DFT results

PBEsol predicts that Ba2LaNbO6 (R-3) (biaxially strained by -0.8% in the (0001) plane) has a volume of 16 Å3/atom. As measured, unstrained Ba2LaNbO6 (C2/m) has a volume of 16.10 Å³/atom (diffraction). LDA gives BiAsO4 (I41/a) a volume of 13 Å3/atom. Experiment gives it a volume of 12.58 Å³/atom (diffraction). PBEsol predicts that zinc orthostannate (Zn2SnO4) (Cmmm) has a volume of 12 Å3/atom. SevenNet-0 (machine-learned potential) predicts that V5Si (R-3m) has a volume of 13 Å3/atom. r²SCAN+D3(BJ) predicts that antimony trisulfide (Sb2S3) (P21/c) (biaxially strained by -0.8% in the (010) plane) has a volume of 26 Å3/atom. As measured, unstrained Sb2S3 (Pnma) has a volume of 24.25 Å³/atom (diffraction). LDA gives NbPtCu4 (F-43m) a volume of 12 Å3/atom. PBEsol gives zinc blende cadmium sulfide a volume of 25 Å3/atom. In experiments on it, the volume is 24.81 Å³/atom (diffraction). PBEsol predicts that Al3NPAs (P3m1) (under uniaxial strain of -1% in the [1-100] direction) has a volume of 17 Å3/atom. mBEEF predicts that Ga3SiCN3 (Pm) has a volume of 11 Å3/atom. AM05 predicts that WPt3Zn2 (P4/mmm) has a volume of 14 Å3/atom. HSE06 gives Cs2AuI (Fm-3m) a volume of 46 Å3/atom. HSE06 predicts that LaAg4 (I4/mmm) has a volume of 22 Å3/atom. PBEsol predicts that Ba6SeTe3S2 (C2) has a volume of 37 Å3/atom. PBEsol gives HgIn4Bi4Se (R3m) a volume of 36 Å3/atom. HSE12 predicts that YZn2AlGa (F222) has a volume of 18 Å3/atom. r²SCAN+D3(BJ)-ATM gives Cu2GaAlS4 (I-42m) a volume of 18 Å3/atom. r2SCAN predicts that In4Ga2P3As3 (P3m1) (P = 2 GPa) has a volume of 25 Å3/atom. MACE-MPA-0 (machine-learned potential) predicts that AuGaTe2 (I-42d) has a volume of 31 Å3/atom. rMS-RPBEl gives BaMg2O3 (Immm) (at 4 GPa) a volume of 13 Å3/atom. MACE-MPA-0 (machine-learned potential) predicts that Ti8NbVCo2 (I4/mmm) has a volume of 15 Å3/atom. r2SCAN predicts that ordered BeS0.5Se0.5 (P-4m2) (biaxially strained by -1% in the (100) plane) has a volume of 16 Å3/atom. HSE06 gives ordered In0.6Ga0.4P0.4Sb0.6 (R3m) (under uniaxial strain of +1% in the [0001] direction) a volume of 29 Å3/atom. r²SCAN+D3(BJ) predicts that ZrV2C2 (Immm) has a volume of 12 Å3/atom. AM05 gives FrScO2 (I-42d) a volume of 21 Å3/atom. PBEsol gives TbCu2Al3 (P6/mmm) a volume of 16 Å3/atom. LDA gives Zr3N4 (R-3m) (+1.6% biaxial strain in the (0001) plane) a volume of 12 Å3/atom. Measurements on unstrained Zr3N4 (I-43d) find a volume of 10.94 Å³/atom (diffraction). PBEsol predicts that SnGeSiN4 (Imma) has a volume of 10 Å3/atom. LDA gives RbTlO2 (R-3m) a volume of 16 Å3/atom. LDA gives CaWO4 (P2/c) a volume of 12 Å3/atom. In experiments on CaWO4 (I41/a), the volume is 13.03 Å³/atom (diffraction). PBEsol predicts that BeZnSn2As4 (I-42m) has a volume of 23 Å3/atom. LDA predicts that Y2Au2Te (P-6m2) has a volume of 25 Å3/atom. r2SCAN predicts that calcium zinc oxysulfide (CaZnOS) (P63mc) (under uniaxial strain of -0.75% in the [11-20] direction) has a volume of 17 Å3/atom.